formula & space group & system & method & remark & result & experimental value \\
\hline
Ag2InCl5 & Cmcm & - & SevenNet-0 (machine-learned potential) & - & volume 28.9 Å³/atom & - \\
MnPb3O8 & R-3m & - & vdW-DF-C09 & - & highest spin moment of any atom 2.660 μB & - \\
NaAg3HfTe4 & P-43m & +2.4% uniaxial strain along [001], other dimensions held & PBEsol0 & - & computed bandgap 2.88 eV & - \\
LiCuAg3Zn4 & Imm2 & +1% biaxial strain in the (010) plane & DFT (r2SCAN) & - & DOS near EF (about ±0.2 eV) 0.256 states/eV per atom; E(ε) − E(0) 1.478 meV atom⁻¹; mean in-plane normal stress in the tension-positive convention 1.629 GPa & - \\
CoNiCuAl2 & P3m1 & at 3 GPa & DFT (PBEsol) & - & DOS near EF (about ±0.2 eV) 0.559 states/eV per atom & - \\
VGaF3 & Pm-3m & -2% biaxial strain in the (001) plane & hybrid DFT (HSE06) & - & highest spin moment of any atom 2.385 μB; E(ε) − E(0) 6.595 meV atom⁻¹; mean in-plane normal stress in the tension-positive convention -3.888 GPa & - \\
CsRbAu2SSe & Amm2 & - & hybrid DFT (HSE06) & - & volume 38.7 Å³/atom & - \\
V5W2 & R-3m & - & HSE12s+SOC & - & computed bandgap 0.00 eV & - \\
InGa7Se7S & P3m1 & at 4.5 GPa & rev-vdW-DF2 & - & directionally averaged hole effective mass (harmonic mean) 0.193 m₀ & - \\
Sr2Mg2ZnHg3Si4 & P1 & Cm order with 39% unlike pairs & BEEF-vdW & - & DOS near EF (about ±0.4 eV) 0.192 states/eV per atom & - \\
SrCaPt4Sb4 & P4mm & +4.5% biaxial strain in the (001) plane & rSCAN & - & computed bandgap 0.00 eV & - \\
LiNbIrGa & F-43m & - & hybrid DFT (HSE06) & - & electron effective mass m* 0.32 m₀ & - \\
Sr2AlNbO6 & Fm-3m & - & DFT (PBEsol) & - & computed minimum direct band gap 3.059 eV & - \\
Zn2Ni12CuAg & Cmmm & - & DFT (PBEsol) & - & magnetic moment per atom 0.30 μB/atom & - \\
Mg5MnS6 & C2/m & - & DFT (PBEsol) & - & volume 17.3 Å³/atom & - \\
MnPd4Ni & P-1 & - & DFT (r2SCAN) & - & magnetic moment per atom 0.22 μB/atom & - \\
ordered Cs1.5Rb1.5Bi & P3m1 & +0.8% biaxial strain in the (0001) plane & DFT (r2SCAN) & - & E(ε) − E(0) 0.458 meV atom⁻¹; mean in-plane normal stress in the tension-positive convention 0.184 GPa & - \\
Mg3In2Ga3 & Immm & - & WC & doubtful: it includes the strain energy of another functional's geometry & E_form -0.10 eV atom⁻¹ & - \\
Nb4AgAlC2 & P-6m2 & - & PET-OMat-S (machine-learned potential) & - & volume 15.1 Å³/atom & - \\
SrN6 & P21/m & +1.5% uniaxial strain along [100] & OFR2 & - & strong optical absorption onset E_onset at 10 μm⁻¹ 4.269 eV; 589 nm reflectivity 13.63 %; refractive index n (λ = 589 nm) 2.171; optical constant k at λ = 589 nm 0.000; refractive index n (λ = 193 nm) 0.495; optical constant k at λ = 193 nm 1.662 & - \\
monoclinic Cu2GeS3 & - & - & DFT (r2SCAN) & - & density ρ 4.484 g cm⁻³; mean nearest-neighbour (NN) spacing 2.246 Å; unit-cell parameter a 6.421 Å; lattice constant b 11.21 Å; lattice parameter c 6.441 Å; β (conventional cell) 109.0 deg & density = 4.36 g/cm³, a = 6.439, b = 11.307, c = 6.42 Å (polycrystal, powder XRD, on the paper's own axes) \\
InGaAl4N2As4 & C2/m & - & mBEEF & - & DOS near EF (about ±0.4 eV) 0.220 states/eV per atom & - \\
Cs2Sr2PAs & P4mm & -1.5% biaxial strain in the (001) plane & DFT (PBEsol) & - & volume 38.0 Å³/atom & - \\
Fe12Ga2SiGe & I4/mmm & spins ferromagnetic & optPBE-vdW & - & computed bandgap 0.00 eV & - \\